Calculated properties

## Magnéli phase V4O7, using the r2SCAN+U-optimized structure
r2SCANh results
calculated band gap: 0.91 eV
lab value: band gap = 0.15 eV

## EuTiO3 in Pm-3m
r2SCAN0 results
elastic constant C33: 385 GPa
elastic constant C44: 130 GPa
elastic constant C66: 130 GPa
lab value: C44 = 116.3 GPa (cubic perovskite, single crystal, 288 K, resonant ultrasound spectroscopy)

## Ga4SnSe7 in Pc
r2SCAN+D3 results
remark: D3 may have made this false
lattice constant a: 7.601 Å
lattice constant b: 6.679 Å
lattice constant c: 13.056 Å
cell angle β: 106.57 degrees
lab value: a = 7.577, b = 6.666, c = 13.023 Å (293 K, X-ray diffraction, on the paper's own axes)

## stannite-type Cu2CoSnS4
r2SCAN0 results
remark: in its own antiferromagnetic order
magnetic moment: 0.00 μB/atom

## galaxite (MnAl2O4)
AM05 results
bulk modulus: 188 GPa
lab value: bulk modulus = 200 GPa (single crystal, Brillouin scattering)

## cubic CaTiO3 in Pm-3m
rev-vdW-DF2 results
lattice constant a: 3.859 Å
lab value: a = 3.897 Å (cubic perovskite)

## spinel Co3O4
optB86b-vdW results
spin moment of Co: 2.10 μB
lab value: ordered moment = 3.26 μB (for Co²⁺ on the tetrahedral site, at 4.2 K, by neutron diffraction)

## Ta in Im-3m
OFR2 results
bulk modulus: 208 GPa
lab value: bulk modulus = 200 GPa (300 K)

## Cs2Cd3Te4 in Ibam
vdW-DF2 results
formation energy: -0.76 eV/atom

## Rb2In2(Te4O10)(TeO3)2 in P-1
r2SCAN+D3 results
formation energy: -1.42 eV/atom

## alpha-MoSi2 in I4/mmm
B3LYP results
lattice constant a: 3.238 Å
lattice constant c: 7.870 Å
lab value: a = 3.203, c = 7.89 Å (CaC2 type)

## post-perovskite CaIrO3
BEEF-vdW results
elastic constant C33: 311 GPa
elastic constant C44: 55.4 GPa
elastic constant C66: 64.6 GPa

## Zn2P2S6 in C2/m, on the r2SCAN+rVV10 structure
mTASK results
calculated least direct gap: 3.71 eV

## rock salt EuTe in Fm-3m
revPBE+D3 results
remark: without LO-TO splitting
highest zone-center phonon: 125 cm-1
lab value: EuTe (Fm-3m): highest zone-centre phonon = 110 cm⁻¹ (at 5 K, by far-infrared transmission, on a film)

## rhombohedral BiI3 in R-3
r²SCAN results
volume: 46.4 Å³/atom
lab value: volume = 42.23 Å³/atom (diffraction)

## geikielite (MgTiO3) in R-3
revPBE, under hydrostatic pressure results
bulk modulus: 148 GPa
lab value: bulk modulus = 161 GPa (single crystal, high-pressure single-crystal X-ray diffraction)

## hexagonal FeGe in P6/mmm
revTPSS results
lattice constant a: 4.884 Å
lattice constant c: 4.020 Å
lab value: a = 5.003 Å (hexagonal, X-ray diffraction)

## LaIn3 in Pm-3m
r2SCAN+rVV10 results
volume: 26.6 Å³/atom

## K2CuGa3Se6 in C2/c
AM05 results
volume: 26.4 Å³/atom
lab value: volume = 26.18 Å³/atom (293 K, diffraction)

## defect chalcopyrite HgIn2Se4, cell and ions relaxed in r2SCAN+rVV10
HSE06 with spin-orbit coupling results
calculated least direct gap: 1.30 eV
lab value: band gap = 1.58 eV (experimental column of Table 2)

## double perovskite Ca3WO6
PBE0 results
calculated least direct gap: 5.73 eV

## rock-salt CaO in Fm-3m
HSE06+D3 results
isotropic shear modulus: 87.7 GPa
isotropic Young's modulus: 213 GPa
isotropic Poisson's ratio: 0.215
elastic constant C11: 256 GPa
elastic constant C12: 59.2 GPa
elastic constant C13: 59.2 GPa
lab value: shear modulus = 81.2 GPa (lime, 298 K, isotropic average), Young's modulus = 200 GPa (ceramic), Poisson's ratio = 0.21 (polycrystal, 298 K), C11 = 226.2 GPa (B1, single crystal, 295 K), C12 = 62.4 GPa (298 K, quoted from Dragoo and Spain)

## α-SrSiO3
PET-MAD (a learned potential that was trained on r2SCAN), at its own relaxed structure and not DFT's results
volume: 15.0 Å³/atom
lab value: volume = 14.92 Å³/atom (293 K, diffraction)

## EuIr2Si2 in I4/mmm
r2SCAN+D4 results
volume: 16.9 Å³/atom
lab value: volume = 16.78 Å³/atom (diffraction)